DFT results

| Formula | Symmetry | Case | Theory | Remark | Result | measured |
|---|---|---|---|---|---|---|
| Co3CuNb2 | No. 166 | biaxial ε_∥ = -1%, (10-10) plane | MVS | - | mean density of states in a window of roughly ±0.2 eV centred on E_F 1.299 states/eV per atom | - |
| Cr2CuPd | No. 123 | - | PET-OMat-S (machine-learned potential) | - | V/N 12.6 A^3/atom | - |
| Ti4Co2AgIn4 | P2/m | +2.4% biaxial strain in the (001) plane | DFT-r2SCAN | - | maximum first-shell bond length around titanium 2.615 Å; strain along the (001) plane normal -1.750 % | - |
| C15 Laves phase TaV2 | - | - | DFT-r2SCAN | - | unit-cell edge length a 7.107 Å; density 10.46 g/cm³; average distance from each atom to its closest neighbor 2.657 Å | a = 7.16 Å (diffraction) |
| gupeiite (triiron silicide) | - | without spin polarization | rev-vdW-DF2 | - | mean density of states in a window of roughly ±0.4 eV centred on E_F 2.259 states/eV per atom | - |
| niobium(V) oxide | No. 51 | biaxial ε_∥ = -2%, (001) plane | MACE-MPA-0 (machine-learned potential) | - | V/N 12.8 A^3/atom | unstrained Nb2O5 (C2/c): volume = 11.91 Å³/atom (diffraction) |
| zincblende mercury selenide | No. 216 | - | DFT-r2SCAN | without LO-TO splitting | top zone-centre optical mode 115 cm^-1 | highest zone-centre phonon = 133 cm⁻¹ (90 K, Raman scattering) |
| hexagonal WSi2 | P6222 | -0.8% uniaxial strain along [1-100] | vdW-DF2 | doubtful: the gap is so narrow that the bands may be crossed or inverted | calculated minimum direct energy gap 0.677 eV | - |
| Pt2Se10Sn2Ta | No. 12 | - | DFT (LDA) | doubtful: it includes the strain energy of another functional's geometry | ΔE_f -0.38 eV atom⁻¹ | - |
| Li4O4Ru | No. 87 | - | DFT-PBEsol | - | net magnetic moment μ 0.32 μB per atom | - |
| C18H14O2S2 | P-1 | - | PET-MAD-S 1.6+D3(BJ) (machine-learned potential) | - | lowest Γ-point phonon frequency excluding acoustic modes (imaginary reported as negative) 49.14 cm^-1 | - |
| InGa5P2Sb4 | P3m1 | -0.75% biaxial strain in the (0001) plane | LAK | - | calculated electronic band gap 0.00 eV | - |
| FeKSe2 | No. 15 | biaxial ε_∥ = +0.75%, (001) plane | DFT-PBEsol | doubtful: the gap is so narrow that the bands may be inverted | harmonic mean of the directional hole effective masses 0.960 m₀ | - |
| Hf3NiO | No. 63 | - | GAM | - | mean density of states in a window of roughly ±0.2 eV centred on E_F 0.670 states/eV per atom | - |
| TiNi2Ga | P4/mmm | - | BEEF-vdW | - | θ_D from elastic constants 364.0 K | - |
| CoPdSi2 | P4mm | - | DFT-HSE06 | - | calculated electronic band gap 0.00 eV | - |
| C18H4Cl4As4S4 | P-1 | at 1 GPa | r2SCAN+D3(BJ) | without LO-TO splitting | top zone-centre optical mode 3194 cm^-1 | - |
| AlCr3Y2 | No. 166 | - | DFT-r2SCAN | doubtful: a missing or small moment may come from starting with too little spin, or none | ΔE_f 0.35 eV atom⁻¹ | - |
| Sb2Sc2Se3Te3 | R3m | - | r2SCAN+D3(BJ) | - | calculated minimum direct energy gap 0.740 eV | - |
| MoCo3Si4 | R3 | +0.5% biaxial strain in the (0001) plane | DFT-r2SCAN | - | strain along the (0001) plane normal -0.403 % | - |
| In3GaAs2Sb2 | Pmm2 | -1.5% biaxial strain in the (001) plane | DFT-r2SCAN | - | maximum first-shell bond length around arsenic 2.657 Å; strain along the (001) plane normal 1.524 % | - |
| CuSc6SeTe | No. 189 | - | HISS+SOC | - | calculated electronic band gap 0.00 eV | - |
| Co4FeNi5 | No. 123 | in the Mn5FeCo4 lattice | WC | - | net magnetic moment μ 1.29 μB per atom | - |
| Ag2Hg2S4Ti | No. 121 | - | PET-OMat-S (machine-learned potential) | without LO-TO splitting | top zone-centre optical mode 363 cm^-1 | - |